Simulation summary

Crystal, Symmetry, Case, Theory, Remark, Result, expt.
In2SeS, #187, "biaxial ε∥ = +2%, (0001) plane", PBE+D3(BJ), -, "energy relative to the unstrained cell 4.829 meV/atom; mean in-plane stress, positive in tension 1.531 GPa", -
Ge5C, #10, -, DFT (PBEsol), -, formation energy 0.39 eV/atom, -
3R-WS2, R3m, -, SevenNet-l3i5+D3(BJ) (machine-learned potential), -, bulk modulus 64 GPa, WS2 (P63/mmc): bulk modulus 61 GPa
gamma-TiCu, -, -2% strain applied along the [001] axis, PET-OMAD-S (machine-learned potential), -, volume 13.7 Å³/atom, unstrained TiCu (P4/nmm): volume 14.22 Å³/atom (diffraction)
intermetallic Ti2PdPt, #25, -, DFT-LDA, -, density of states within about 0.2 eV of the Fermi level 1.102 states/eV per atom; mean Fermi velocity 3.128 10⁵ m/s, -
ruthenium cobalt nickel silicide RuCo2NiSi8, #10, -, SevenNet-l3i5 (machine-learned potential), -, bulk modulus 162 GPa, -
wurtzite CdSe, P63mc, -, WC, -, hole mass (harmonic mean over directions) 0.160 m_e, hole mass 0.6 m_e
SnSSe, -, sheet, HSE06 hybrid DFT, doubtful, electron affinity 5.57 eV, -
Pb2BiVO6, P4/mmm, at 3 GPa, rev-vdW-DF2, not the ground state, calculated band gap 0.00 eV, -
YAlN2, P4/mmm, -, LDA (VWN), -, hole mass (harmonic mean over directions) 0.190 m_e, -
zinc oxide ZnO, -, +1.5% strain applied along the [11-20] axis, PET-OMat-S+D3(BJ) (machine-learned potential), -, "energy relative to the unstrained cell 0.982 meV/atom; uniaxial stress, positive in tension 1.668 GPa", -
SrPbTiSnO6, #47, -, HSE06 hybrid DFT, -, calculated band gap 4.05 eV, -
Ge2GaSbTe5, #160, -, PET-OMAD-S (machine-learned potential), doubtful: it includes the strain energy of another functional's geometry, formation energy -0.12 eV/atom, -
intermetallic GdNi, #63, -1.2% strain applied along the [001] axis, MACE-MPA-0 (machine-learned potential), -, volume 20.7 Å³/atom, unstrained GdNi (Cmcm): volume 20.62 Å³/atom (diffraction)
yttrium scandium aluminum nitride Y3Sc3AlN7, #160, -, PET-OMat-S (machine-learned potential), -, volume 12.4 Å³/atom, -
Zr3Si3N8, R3, -, HSE06@PBE, -, calculated smallest direct gap 3.813 eV, -
yttrium lutetium tantalum oxide YLuTa2O8, #5, "biaxial ε∥ = +2.4%, (001) plane", r2SCAN meta-GGA, -, "hole mass (harmonic mean over directions) 1.845 m_e; energy relative to the unstrained cell 9.336 meV/atom; mean in-plane stress, positive in tension 5.071 GPa", -
W4SeTe7, #6, "biaxial ε∥ = +1.5%, (001) plane", PBE+D3(BJ), -, "density of states within about 0.4 eV of the Fermi level 0.304 states/eV per atom; energy relative to the unstrained cell 5.518 meV/atom; mean in-plane stress, positive in tension 2.458 GPa", -
NbMoS4, -, sheet, DFT (PBEsol), -, lattice constant a 3.233 Å; lattice constant b 5.603 Å; mean distance to the nearest neighbour 2.410 Å; height between the outermost atoms 3.117 Å, -
lead mercury tin telluride Pb2HgSn2Te5, #99, under 4 GPa, DFT (PBEsol), -, volume 28.1 Å³/atom, -
lanthanum lutetium aluminum oxide LaLuAl2O6, #155, -, SCAN, -, calculated smallest direct gap 5.620 eV, -
intermetallic TiGaAl, #109, "+3% [001] uniaxial strain, lateral dimensions fixed", DFT (PBEsol), -, mean distance to the nearest neighbour 2.701 Å; shortest distance from Ti to its first shell of neighbours 2.703 Å; longest distance from Ti to its first shell of neighbours 3.087 Å, -
iron nickel boride FeNiB2, #26, -, DFT (PBEsol), -, lattice constant a 3.039 Å; lattice constant b 3.902 Å; lattice constant c 5.179 Å; density 7.363 g/cm³; mean distance to the nearest neighbour 1.950 Å; shortest distance from B to its first shell of neighbours 1.835 Å, -
Bi2Sb2STe5, -, nanosheet, DFT (PBE), -, mean in-plane Young's modulus of the sheet 51.59 N/m, -
Zr2Co2PSb, #160, under 1.5 GPa, SevenNet-l3i5 (machine-learned potential), -, volume 17.5 Å³/atom, -
SnGeO2, -, "nanosheet, uniaxial Δa/a0 = +2.4%, with a the shortest lattice vector", WC, -, calculated smallest direct gap 3.051 eV, -
MoSSe, #187, "biaxial ε∥ = -1.6%, (0001) plane", PBE+D3(BJ), doubtful, static dielectric constant 14.1, -
β-quartz SiO2, -, "(0001) biaxial strain, ε∥ = +2.4%, ε⊥ = 0", DFT (PBE), -, static dielectric constant 4.5, "unstrained SiO2 (amorphous, silica glass): static permittivity 3.8 (298 K)"
theta-Al2O3, -, -, DFT (PBE), -, shortest distance from Al to its first shell of neighbours 1.771 Å; longest distance from Al to its first shell of neighbours 2.022 Å, -
cubic BaZrO3, -, "biaxial ε∥ = +1.5%, (001) plane", rigid-ion Morse (force field), -, volume 15.1 Å³/atom, unstrained BaZrO3 (Pm-3m): volume 14.73 Å³/atom (diffraction)
Ga2InPSb2, P3m1, -, DFT (PBEsol), -, density of states within about 0.2 eV of the Fermi level 0.105 states/eV per atom, -
lead bismuth tantalum oxide Pb2BiTaO6, #148, -, DFT-LDA, -, calculated smallest direct gap 1.901 eV, -